We ran GGA-PBEsol on orthorhombic titanium monosilicide (Cmmm) (biaxial ε$_∥$ = +0.75%, (001) plane) and found that its lowest ω$_{opt}$(Γ) (< 0 if imaginary) is 147.5 cm^-1.
We ran PBE+D3(BJ) on monoclinic Ga$_4$S$_3$Te$_3$ (C2/m) (under an applied pressure of 3 GPa) and found that its average volume per atom is 21.6 Å^3/atom.
We ran GGA-PBEsol on a sheet of GeBi2Te4 (+1% biaxial strain in its plane) and found that its energy difference ΔE with respect to the unstrained lattice is 1.218 meV/atom and its mean in-plane 2D stress (positive = tensile) is 1.035 N/m.
When monoclinic AlGa$_5$N$_6$ (Cm) (biaxial ε$_∥$ = -1.2%, (001) plane) is calculated with PBE+D3, the calculated band gap is 2.09 eV.
When monoclinic WGeSi (Cm) is calculated with PET-OMat-S (machine-learned potential) (remark: without LO-TO splitting), the highest Γ-point phonon frequency is 383 cm^-1.
We ran GGA-PBE on NaCl-type copper(I) chloride and found that its compression modulus is 58 GPa. Experiment gives CuCl (F-43m) a bulk modulus of 38.1 GPa (powder, high-pressure neutron diffraction).
We ran GFN1-xTB (tight binding) on BN (P-6m2) (remark: without LO-TO splitting) and found that its highest Γ-point phonon frequency is 1255 cm^-1. Measurements on BN (hexagonal, AA' stacking, P63/mmc) find a highest zone-centre phonon of 1366 cm⁻¹ (Raman spectroscopy).
We ran r²SCAN+SOC on trigonal AlGaBN$_3$ (P3m1) (remark: doubtful: it includes the strain energy of another functional's geometry) and found that its heat of formation is -0.86 eV/atom.
When MgZn2O3 (I-4m2) (+2.4% biaxial strain in the (001) plane) is calculated with vdW-DF-C09 (remark: without LO-TO splitting), the highest Γ-point phonon frequency is 571 cm^-1.
We ran DFT-LDA on galena (lead sulfide) (biaxial ε$_∥$ = +1%, (001) plane) (remark: without LO-TO splitting) and found that its highest Γ-point phonon frequency is 59 cm^-1. In the lab, unstrained PbS (Fm-3m) shows a highest zone-centre phonon of 65.04 cm⁻¹ (300 K, zone-centre TO phonon).
When rhombohedral barium titanate (R3m) (ε$_{biax}$ = +3% in the (0001) plane, all other strains zero) is calculated with GGA-PBE, the average nearest-neighbor distance is 2.053 Å, the d$_{min}$(O–first shell) is 1.861 Å and the longest O–X distance (X = first-shell neighbor) is 1.861 Å.
We ran PBE+U on cubic barium iron tantalate (Fm$\bar{3}$m) and found that its average volume per atom is 13.7 Å^3/atom.